* MnPd₆Rh (space group #69), on the lattice of MnRhNi6: PBEsol net spin moment 0.35 μB per atom
* MgO₃V (space group #63), +1.6% biaxial strain in the (100) plane: LDA net spin moment 0.20 μB per atom
* Ni4Cu5 (space group I4/mmm): mTASK net spin moment 0.25 μB per atom
* FeRuPt4Ni4 (space group P4mm): HSEsol net spin moment 0.85 μB per atom
* AuNi (space group #221), on the lattice of PdAu: PBEsol (remark: doubtful) net spin moment 0.18 μB per atom
* L21 AlMn₂V: MVS (remark: doubtful) net spin moment 0.98 μB per atom; vs lab value: saturation moment per atom = 0.485 μB (full Heusler, 5 K, magnetisation)
* CrMn₇ (space group #139): PBEsol+SOC (remark: doubtful) net spin moment 1.04 μB per atom
* CrFe₂MnZr₂ (space group #63): r2SCAN (remark: doubtful) net spin moment 0.61 μB per atom
* spinel CdCr₂Se₄ (space group #227): PBEsol net spin moment 0.86 μB per atom; vs lab value: saturation moment per atom = 0.771 μB (spinel, 4 K)
* Mn₂SiSnY (space group #107): PBEsol (remark: not the ground state) net spin moment 0.79 μB per atom
* CFe₂LaZn₂ (space group #123): r2SCAN (remark: doubtful: the run may have ended in a false, metastable or unconverged electronic or spin state) net spin moment 0.68 μB per atom
* C₁₂H₁₀CuN₁₂ (space group #2), +1.5% biaxial strain in the (001) plane: r2SCAN+D3(BJ) net spin moment 0.03 μB per atom
* C₁₄H₁₄NiO₁₆ (space group #2): r2SCAN net spin moment 0.04 μB per atom
* Mo4Cr3WMn4Mg4 (space group P-43m): r2SCAN (remark: doubtful) net spin moment 1.11 μB per atom
* Ru6Cu2IrCo6 (space group Cm), +1.6% uniaxial strain along [001], other dimensions held: HISS (remark: not the ground state) net spin moment 1.48 μB per atom
* CaMnO₂ (space group #59), at 2 GPa: r2SCAN net spin moment 1.25 μB per atom